Calculated properties

DFT (PBE) run on rhombohedral Ta4Pb3O13 (space group R3m) finished: net magnetic moment = 0.00 μB per atom
DFT (r2SCAN) run on Li3TaS4 (space group Pmn21) finished: formation energy = -1.36 eV per atom
r2SCAN fit to orders, mean field run on triclinic CrMnO3 (space group P-1), transition: Néel finished: mean-field Néel temperature by the fit to orders = 308 K
DFT (r2SCAN) run on cubic Co3V (space group Fm-3m) finished: net magnetic moment = 1.28 μB per atom
DFT (r2SCAN) run on orthorhombic RuTaP (space group Pnma), no spin finished: formation energy = -0.85 eV per atom
r2SCAN+rVV10 run on Cs2AuInBr6 (space group I4/mmm) finished: density = 5.16 g/cm³, energy above competing phases = 79 meV/atom, cohesive energy = 2.94 eV/atom
r2SCAN0 run on SrSiF6 (space group I4/m) finished: calculated band gap = 10.72 eV
r2SCAN+U run on LiAg2BiNiO5 (space group C2/m) finished: formation energy = -1.03 eV per atom
DFT (r2SCAN) run on cubic BeCl2 (space group I-43d) finished: density = 1.84 g/cm³, energy above competing phases = 31 meV/atom, cohesive energy = 3.75 eV/atom [lab value: BeCl2 (phase not stated): density = 1.899 g/cm³ (298 K), cohesive energy = 3.66 eV per atom (heats of formation)]
DFT (r2SCAN) run on orthorhombic Au2Gd (space group Fddd) finished: formation energy = -0.82 eV per atom
DFT (r2SCAN) run on orthorhombic Cu9Cs10Br6Cl14 (space group Immm) (remark: the magnetic order is undecided) finished: largest atomic moment = 0.12 μB, magnetisation = 0.01 T, size of the spin polarisation at Fermi level = 96 %, lead of parallel spins over the best other order = 7 meV per magnetic atom
r2SCAN+D4 run on triclinic H2IBrO2 (space group P-1) finished: density = 3.52 g/cm³
DFT (r2SCAN) run on tetragonal NiGdBC (space group P4/nmm) finished: formation energy = -0.54 eV per atom
DFT (PBE) run on orthorhombic NaLaC2O6 (space group Pmc21) finished: net magnetic moment = 0.00 μB per atom
DFT (r2SCAN) run on orthorhombic NiBrCl (space group Pmn21) finished: largest atomic moment = 1.53 μB, magnetisation = 0.00 T, lead of parallel spins over the best other order = -78 meV per magnetic atom
DFT (r2SCAN) run on tetragonal OsHf2B2 (space group P4/mbm) finished: formation energy = -0.89 eV per atom
DFT (r2SCAN) run on orthorhombic VMgCuO4 (space group Cmcm) finished: bulk modulus = 130 GPa
r2SCAN+rVV10 run on rhombohedral NiNaAsO4 (space group R-3) finished: net magnetic moment = 0.00 μB per atom
DFT (r2SCAN) run on rhombohedral Pd2ScLi2As2 (space group R-3m) finished: volume = 16.1 Å³ per atom
DFT (r2SCAN) run on hexagonal Al2Mg3Y3Si (space group P-62m) finished: net magnetic moment = 0.00 μB per atom
DFT (r2SCAN) run on tetragonal LiCsTe2 (space group I4/mcm) finished: calculated band gap = 1.14 eV
hybrid DFT (HSE06) run on monoclinic AuCsBr4 (space group C2/c) finished: calculated least direct gap = 2.52 eV
PBE+MBD-FI run on orthorhombic HgBr2 (space group Cmc21), scheme: MBD-FI, parts: molecules finished: volume in PBE+MBD-FI = 35.27 Å³ per atom, lattice energy in PBE+MBD-FI = 61.5 kJ/mol [lab value: volume = 32.73 Å³/atom (diffraction)]
r2SCAN+U+rVV10 run on CsY5CoI8 (space group P4/m) finished: formation energy = -1.27 eV per atom
DFT (r2SCAN) run on rhombohedral Cr4Na3O8 (space group R3m) (remark: the magnetic order is undecided) finished: largest atomic moment = 2.36 μB, magnetisation = 0.36 T, lead of parallel spins over the best other order = -5 meV per magnetic atom
hybrid DFT (HSE06) run on rhombohedral WTlF6 (space group R-3m) finished: calculated band gap = 2.04 eV
DFT (r2SCAN) run on orthorhombic Al2MgS4 (space group Pmn21) finished: density = 2.22 g/cm³, cohesive energy = 4.34 eV/atom
r2SCAN+D4 run on triclinic SbBr4Cl (space group P-1) finished: volume = 31.9 Å³ per atom
DFT (r2SCAN) run on monoclinic AuCu2Cs3Sb2 (space group C2/m) finished: volume = 35.7 Å³ per atom
DFT (r2SCAN) run on Cs2BeP2 (space group Cmc21) finished: net magnetic moment = 0.00 μB per atom
DFT (r2SCAN) run on monoclinic OsAlCa2O6 (space group P21/c) finished: density = 6.05 g/cm³, energy above competing phases = -20 meV/atom, cohesive energy = 5.92 eV/atom
DFT (r2SCAN) run on orthorhombic LiCs3Ge4 (space group Cmcm) finished: density = 3.81 g/cm³, energy above competing phases = 22 meV/atom, cohesive energy = 2.71 eV/atom